First-principles data

In the lab, Li2MgSnSe4 (orthorhombic diamond-like, Pmn21) shows a band gap of 2.62 eV (powder, 300 K, UV-vis-NIR diffuse reflectance). Within r2SCAN+rVV10, Li2MgSnSe4 (P2/m) (remark: doubtful: the gap is so narrow that the bands may be crossed or inverted) is found to have a calculated minimum direct energy gap of 0.420 eV.

Within GGA-PBEsol, HfIr7 (Fm-3m) (remark: without LO-TO splitting) is found to have a highest Γ-point phonon frequency of 201 1/cm.

OsAsSe (P21/c) was studied in rMGGAC, where its calculated minimum direct energy gap equals 1.571 eV.

Zn3ScAlS6 (R3m) was studied in LDA+U, where its harmonic average of the effective mass of holes over crystal directions equals 1.145 m0.

Ag2GaBSSe3 (P1) ((001) biaxial strain, ε = +2%) was studied in r²SCAN, where its lowest zone-center optical phonon frequency (negative if imaginary) equals 31.46 1/cm, its ε∞ (isotropic average) equals 7.613 and its long-wavelength index of refraction (isotropic average) equals 2.759.

Within LDA+SOC, KLiGeCl6 (F-43m) (remark: doubtful) is found to have a harmonic average of the effective mass of holes over crystal directions of 1.094 m0.

In2Ga3BSb6 (Pmm2) was studied in HSE (remark: doubtful: it includes the strain energy of another functional's geometry), where its ΔHf equals -0.03 eV atom⁻¹.

KAs (Cmcm) was studied in TASK, where its DOS within ~0.2 eV of EF equals 0.382 states/eV per atom.

Within r²SCAN, ordered TiNiGe0.5Si0.5 (P4mm) (remark: doubtful) is found to have an electrical resistivity at 300 K of 39.1 μΩ·cm.

Within PET-OMat-S (machine-learned potential), Mg3Zn3S2Te3Se (Cm) (+2% axial strain in the [010] direction) is found to have an E_strained − E_unstrained of 1.814 meV per atom and a uniaxial stress (+ tensile, − compressive) of 1.078 GPa.

Within DFT-LDA, SrMg4SO4 (C2/m) (remark: doubtful: it includes the strain energy of another functional's geometry) is found to have an energy relative to the composition-weighted average of SrMg4S5 and SrMg4O5 in their C2/m forms of 98.53 meV per atom.

In the lab, Nb0.5Ta0.5 (alloy, Im-3m) shows a resistivity of 16.66 μΩ cm (300 K, drawn wire). ordered Nb0.5Ta0.5 (Cmmm) was studied in r²SCAN, where its electrical resistivity at 300 K equals 18.0 μΩ·cm.

Within DFT-LDA, KInC2O6 (R-3) ((0001) biaxial strain, ε = +0.8%) is found to have an E_strained − E_unstrained of 0.472 meV per atom and an average in-plane normal stress (+ tensile, − compressive) of 0.893 GPa.

Within HSE, RbLi2F3 (I4/mmm) is found to have a calculated minimum direct energy gap of 9.479 eV, a harmonic average of the effective mass of holes over crystal directions of 2.209 m0, a Hill shear modulus of 18.39 GPa, an isotropic Young's modulus in the Voigt–Reuss–Hill (VRH) scheme of 48.95 GPa, an elastic constant C11 of 74.29 GPa and an elastic constant C12 of 70.77 GPa.

Mo2Ag2Cu (I4mm) (+1.6% axial strain in the [001] direction) was studied in HISS, where its cell volume per atom equals 15.3 A^3/atom.

Within PET-OMat-S (machine-learned potential), Y3PtZn3Si2 (P-62m) is found to have a cell volume per atom of 19.4 A^3/atom.